Computed values

SevenNet-0 (machine-learned potential) gives ordered InGa$_{0.5}$Al$_{0.5}$O$_3$ (R3) (remark: without LO-TO splitting) a top optical phonon of 622 cm⁻¹. DFT (PBEsol) predicts that K$_2$PtH$_4$ (I4/mmm) (remark: without LO-TO splitting) has a top optical phonon of 2060 cm⁻¹. DFT (PBE) predicts that chalcopyrite magnesium silicon nitride (I-42d) (remark: without LO-TO splitting) has a top optical phonon of 851 cm⁻¹. In experiments on MgSiN2 (wurtzite-derived orthorhombic, Pna21), the highest zone-centre phonon is 1026 cm⁻¹ (powder, Raman). AM05 predicts that ordered Si$_{0.5}$Ge$_{0.5}$ (P-6m2) (-1.5% (10-10) biaxial strain) (remark: without LO-TO splitting) has a top optical phonon of 479 cm⁻¹. When Si0.5Ge0.5 (diamond-type random alloy, Fd-3m) is measured, the highest zone-centre phonon is 490 cm⁻¹ (film, 300 K, Raman scattering). DFT (PBEsol) gives CsCl-type ruthenium aluminide (-1% (001) biaxial strain) (remark: without LO-TO splitting) a top optical phonon of 332 cm⁻¹. PET-MAD-S 1.6 (machine-learned potential) predicts that Ga$_3$AsSb$_2$ (I-4m2) (remark: without LO-TO splitting) has a top optical phonon of 244 cm⁻¹. PET-MAD-S 1.6 (machine-learned potential) predicts that CaH2 (Fm-3m) (remark: without LO-TO splitting) has a top optical phonon of 952 cm⁻¹. DFT (PBEsol) gives ordered Sc$_{0.5}$In$_{0.5}$N (R-3m) (+2% (0001) biaxial strain) (remark: without LO-TO splitting) a top optical phonon of 585 cm⁻¹. r2SCAN meta-GGA predicts that TaW (Cmmm) (uniaxial strain ε = -3% along [010]) (remark: without LO-TO splitting) has a top optical phonon of 195 cm⁻¹. EAM (force field) predicts that WMo (Cmmm) (-2.4% biaxial strain in the (001) plane) (remark: without LO-TO splitting) has a top optical phonon of 268 cm⁻¹. GFN1-xTB (tight binding) predicts that BAs (P63/mmc) (+3% biaxial strain in the (0001) plane) (remark: without LO-TO splitting) has a top optical phonon of 713 cm⁻¹. In experiments on unstrained BAs (zinc blende, F-43m), the highest zone-centre phonon is 698 cm⁻¹ (single crystal, 294 K, Raman spectroscopy). PET-OMat-S+D3(BJ) (machine-learned potential) predicts that ordered BiSbSe$_{1.5}$Te$_{1.5}$ (Cm) (remark: without LO-TO splitting) has a top optical phonon of 176 cm⁻¹. DFT (PBEsol) predicts that titania (Fd-3m) (-2.4% (001) biaxial strain) (remark: without LO-TO splitting) has a top optical phonon of 1005 cm⁻¹. As measured, unstrained TiO2 (rutile, P42/mnm) has a highest zone-centre phonon of 24.78 THz (B2g mode, Raman scattering). DFT (PBEsol) gives ordered Ga$_{0.4}$Al$_{0.6}$Sb (C2) (remark: without LO-TO splitting) a top optical phonon of 310 cm⁻¹. DFT (PBE) predicts that ordered Mo$_{0.5}$W$_{0.5}$O$_3$ (P4mm) (remark: without LO-TO splitting) has a top optical phonon of 985 cm⁻¹. PET-MAD-S 1.6+D3(BJ) (machine-learned potential) predicts that PtS2 (P-3m1) (remark: doubtful: it relaxed to a cell whose proportions differ from the given one's by over 8%; without LO-TO splitting) has a top optical phonon of 352 cm⁻¹. In the lab, PtS2 (P-3m1) shows a highest zone-centre phonon of 343 cm⁻¹ (film, Raman). PBE+D3(BJ) predicts that A-type lanthana (remark: without LO-TO splitting) has a top optical phonon of 436 cm⁻¹. In the lab, it shows a highest zone-centre phonon of 408 cm⁻¹ (single crystal, Raman spectroscopy). PET-OMAD-S (machine-learned potential) predicts that TaWCN (P3m1) (remark: without LO-TO splitting) has a top optical phonon of 644 cm⁻¹. REBO (force field) predicts that a 2D form of molybdenum disulphide (ε$_{biax}$ = +2.4% in plane) (remark: without LO-TO splitting) has a top optical phonon of 495 cm⁻¹. DFT (PBE) gives a 2D form of ordered W$_{0.5}$Mo$_{0.5}$S$_2$ (ε$_{biax}$ = +1% in plane) (remark: without LO-TO splitting) a top optical phonon of 442 cm⁻¹. DFT (PBEsol) gives tantala (Cmmm) (+0.5% (001) biaxial strain) (remark: without LO-TO splitting) a top optical phonon of 833 cm⁻¹. PET-MAD-S 1.6 (machine-learned potential) predicts that CdHgZnTe$_3$ (P3m1) (-1.2% (0001) biaxial strain) (remark: without LO-TO splitting) has a top optical phonon of 183 cm⁻¹. DFT (PBEsol) predicts that zinc(II) selenide (remark: without LO-TO splitting) has a top optical phonon of 210 cm⁻¹. Measurements on ZnSe (F-43m) find a highest zone-centre phonon of 205 cm⁻¹ (zinc blende, powder, 300 K, Raman scattering). PET-OMat-S (machine-learned potential) predicts that InAuPdSb (F-43m) (remark: without LO-TO splitting) has a top optical phonon of 107 cm⁻¹. rVV10 predicts that WMoTe4 (P-6m2) (remark: without LO-TO splitting) has a top optical phonon of 271 cm⁻¹. rev-vdW-DF2 predicts that Ge$_2$GaSbTe$_5$ (R3m) (remark: without LO-TO splitting) has a top optical phonon of 187 cm⁻¹. DFT (PBEsol) predicts that PdNiGeSi (Pm) (remark: without LO-TO splitting) has a top optical phonon of 378 cm⁻¹. DFT (PBEsol) gives titanium orthosilicate (Cmmm) (remark: without LO-TO splitting) a top optical phonon of 849 cm⁻¹. PET-OMAD-S (machine-learned potential) gives ordered In$_{0.75}$Al$_{0.25}$ (P4/mmm) (remark: without LO-TO splitting) a top optical phonon of 196 cm⁻¹. GFN1-xTB (tight binding) gives Ge$_5$C (P-62m) (remark: without LO-TO splitting) a top optical phonon of 791 cm⁻¹. PET-MAD-S 1.6+D3(BJ) (machine-learned potential) gives gallium(II) sulfide (R3m) (remark: without LO-TO splitting) a top optical phonon of 365 cm⁻¹. When GaS (3-layer polytype, R3m) is measured, the highest zone-centre phonon is 358.7 cm⁻¹ (nanostructure, Raman). r2SCAN meta-GGA predicts that 2H-silver cobalt oxide (P6$_3$/mmc) (+2.25% (0001) biaxial strain) (remark: without LO-TO splitting) has a top optical phonon of 669 cm⁻¹.